DFT results

According to HSE06@PBE, NaInGeF<sub>6</sub> (F-43m, #216) has a computed smallest direct gap of 5.131 eV.

According to PBE+U, Cu<sub>2</sub>InAlO<sub>4</sub> (P2/m, #10) has a computed smallest direct gap of 1.296 eV.

At the PBE0@PBE level, HfGeO4 (P-421m) (+2.4% biaxial strain in the (001) plane) shows a computed smallest direct gap of 4.827 eV.

According to HSE06@PBE, Ge<sub>5</sub>SiN<sub>8</sub> (I-4, #82) has a computed smallest direct gap of 3.493 eV.

At the DFT-HSE06 level, NaNbO3 (Amm2) shows a computed smallest direct gap of 4.366 eV. When NaNbO3 (Pbcm) is measured, the smallest direct gap is 4.45 eV (295 K, spectroscopic ellipsometry).

At the HSE03 level, cubic SrF2 (Fm-3m) shows a computed smallest direct gap of 8.932 eV.

At the GW (G₀W₀@PBE) level, h-BN (-2% uniaxial strain along [1-100]) shows a computed smallest direct gap of 5.196 eV. In the lab, BN (hexagonal (layered), P63/mmc) shows a smallest direct gap of 6.42 eV (film, 300 K, photocurrent excitation spectroscopy).

At the DFT (LDA) level, ZnCd3Te4 (P-43m) (-1.2% uniaxial strain along [110]) shows a computed smallest direct gap of 0.719 eV.

According to PBEsol+D3, a sheet of AgBP<sub>2</sub>S<sub>6</sub> (+1.5% biaxial strain in its plane) (remark: doubtful: it relaxed to a cell whose proportions differ from the given one's by over 8%) has a computed smallest direct gap of 1.131 eV.

According to WC, Ba3Ti2SnO9 (Cmmm) has a computed smallest direct gap of 2.428 eV.

According to vdW-DF-C09, GeH<sub>2</sub> (P4<sub>3</sub>2<sub>1</sub>2, #96) (+3.38% shear strain between [100] and [001]) has a computed smallest direct gap of 1.428 eV.

According to HSE06@PBE, Ga<sub>6</sub>TeS<sub>2</sub>Se<sub>3</sub> (P321, #150) has a computed smallest direct gap of 1.762 eV.

According to HSE06@PBE, Sr2ZnMoO6 (Fm-3m) (-3% biaxial strain in the (110) plane) has a computed smallest direct gap of 4.121 eV.

According to HSE03, GaB<sub>3</sub>N<sub>2</sub>P<sub>2</sub> (P-6m2, #187) has a computed smallest direct gap of 0.986 eV.

At the PBEsol+D3 level, 2H-SnS<sub>2</sub> (+2% uniaxial strain along [1-100]) shows a computed smallest direct gap of 1.176 eV. Experimentally, unstrained SnS2 (P-3m1) has a smallest direct gap of 2.88 eV (optical measurement).

According to DFT (LDA), Sc<sub>2</sub>Sb<sub>2</sub>S<sub>3</sub>Te<sub>3</sub> (Cm, #8) has a computed smallest direct gap of 0.856 eV.